Crystal  Space group  System  Theory  Remark  Atomic volume [Å³ per atom]  experiment
LuIr3B2  P6/mmm  -  optB88-vdW  -  13  -
Rh3Si  P4/mmm  -  LDA  doubtful  13  -
Li3NbO4  I4/mmm  -  PBEsol  -  9  Li3NbO4 (C2/m): volume = 9.39 Å³/atom (20 K, diffraction)
Ti3Os  Immm  -  r2SCAN  -  16  -
MnAu5  P-62m  at 6 GPa  TM  -  16  -
HfZrSnS6  Cm  -1% biaxial strain in the (001) plane  r²SCAN+D3(BJ)  -  23  -
MgAg2SiSe4  I-42m  -  HSE06  -  25  -
ordered GeS0.2Se0.8  I4/mmm  -  MACE-MPA-0 (machine-learned potential)  -  22  -